First-principles data

According to PET-OMat-S (machine-learned potential), ZrVNi4 (space group C2/m) has a B_0 of 163 GPa.

At the MACE-MPA-0 (machine-learned potential) level, tetragonal lanthanum iron platinum silicide LaFePtSi2 (space group I-4m2) shows a B_0 of 112 GPa.

At the PBEsol level, Co4Pt3Pd (space group Pmmm) shows a B_0 of 243 GPa.

According to r2SCAN, monoclinic Sn3SiO8 (space group P2/m) has a B_0 of 229 GPa.

According to PBE, β-tritin tetranitride has a B_0 of 105 GPa. When Sn3N4 (Fd-3m) is measured, the bulk modulus is 158 GPa (powder, high-pressure X-ray diffraction in argon).

At the PBEsol level, ScIn3C3 (space group P-6m2) shows a B_0 of 93 GPa.

At the SevenNet-l3i5 (machine-learned potential) level, PdNiAuAg (space group Cm) shows a B_0 of 141 GPa.

At the PET-MAD-S 1.6 (machine-learned potential) level, MgCd2Ag3 (space group P-3m1) shows a B_0 of 71 GPa.

According to PET-OMat-S (machine-learned potential), monoclinic Mg2Si2AsP3 (space group C2) has a B_0 of 67 GPa.

According to PET-OMat-S (machine-learned potential), rhombohedral CrAgSeTe (space group R3m) has a B_0 of 55 GPa.

According to PET-OMAD-S+D3(BJ) (machine-learned potential), monoclinic MoSeTe (space group Pm) has a B_0 of 68 GPa.

At the r2SCAN level, cubic tantalum tungsten carbide Ta3WC4 (space group Pm-3m) shows a B_0 of 349 GPa.

At the PET-MAD-S 1.6 (machine-learned potential) level, monoclinic BiCu4As2PS4 (space group Pm) shows a B_0 of 67 GPa.

According to r2SCAN, half-Heusler PtScSb has a B_0 of 124 GPa.

According to SevenNet-0 (machine-learned potential), rhombohedral Zn3Mg2S3Se2 (space group R3m) has a B_0 of 59 GPa.

At the PBE level, zinc-blende InP (space group F-43m) shows a B_0 of 60 GPa. In experiments on it, the bulk modulus is 71 GPa (from measured elastic constants).

According to Stillinger-Weber (force field), CdHgSeTe (space group P3m1) has a B_0 of 47 GPa.

At the SevenNet-l3i5 (machine-learned potential) level, Cd2HgZnS4 (space group Amm2) shows a B_0 of 55 GPa.

According to Stillinger-Weber (force field), orthorhombic ZnHgCd2S2Se2 (space group Aem2) has a B_0 of 63 GPa.

According to PET-MAD-S 1.6 (machine-learned potential), monoclinic gallium aluminum sulfide GaAlS3 (space group Cm) has a B_0 of 77 GPa.

According to MACE-MPA-0 (machine-learned potential), monoclinic Hf2O2STe (space group P21) has a B_0 of 114 GPa.

At the PET-MAD-S 1.6 (machine-learned potential) level, orthorhombic Al3InAsPSb2 (space group Pmm2) shows a B_0 of 58 GPa.

At the MACE-MPA-0 (machine-learned potential) level, rhombohedral Ga3InSbP3 (space group R3m) shows a B_0 of 66 GPa.

At the PBE level, rock-salt InN (space group Fm-3m) shows a B_0 of 158 GPa. In experiments on InN (Fm-3m), the bulk modulus is 170 GPa (rocksalt).

At the PET-OMat-S (machine-learned potential) level, monoclinic Sr-Ga-Al compound SrGa2Al2 (space group C2/m) shows a B_0 of 51 GPa.

At the SevenNet-0 (machine-learned potential) level, HfSnGe2Si4O16 (space group C2) shows a B_0 of 13 GPa.

According to MACE-MPA-0 (machine-learned potential), orthorhombic Mg-Al compound Mg5Al3 (space group Amm2) has a B_0 of 50 GPa.

At the MACE-MPA-0 (machine-learned potential) level, fcc La (space group Fm-3m) shows a B_0 of 23 GPa. Measurements on La (Fm-3m) find a bulk modulus of 24.8 GPa (fcc).

According to SevenNet-l3i5 (machine-learned potential), orthorhombic Ta-Nb-Hg-Sn compound Ta5NbHgSn (space group Pmm2) has a B_0 of 182 GPa.

At the SevenNet-l3i5+D3(BJ) (machine-learned potential) level, In3Ga3S2Se4 (space group Cm) shows a B_0 of 29 GPa.

At the PET-MAD-S 1.6 (machine-learned potential) level, rhombohedral Zn3BeS3Se (space group R3m) shows a B_0 of 75 GPa.

According to PET-OMAD-S (machine-learned potential), rhombohedral Hf3Si3N8 (space group R3) has a B_0 of 155 GPa.